Calculated properties

crystal & space group & method & average volume per atom [Å3/atom] & experiment \\
\hline
RbTe & P63/mmc, No. 194 & r2SCAN & 46 & - \\
tetragonal perovskite SrSnO3 & - & r2SCAN & 13 & SrSnO3 (Pnma): volume 13.07 Å³/atom (diffraction) \\
GdFeO3 & Pnma, No. 62 & r2SCAN+U & 12 & volume 11.50 Å³/atom (diffraction) \\
Y4TeS5 & C2/m, No. 12 & r2SCAN & 28 & - \\
Sc7Pt2Te2 & Imm2, No. 44 & r2SCAN+rVV10 & 22 & - \\
HoNi5B2 & Immm, No. 71 & r2SCAN+rVV10 & 11 & - \\
MnPd6Sb & P4/mmm, No. 123 & r2SCAN & 16 & - \\
Mn2AlB4 & Immm & r2SCAN & 8 & - \\
MoMn3B4 & Pm & r2SCAN & 9 & - \\
FeSb4 & C2/m & r2SCAN & 27 & - \\
Mn3SiN & I4/mcm, No. 140 & r2SCAN & 11 & - \\
CrTiVS4 & Cm, No. 8 & r2SCAN & 17 & - \\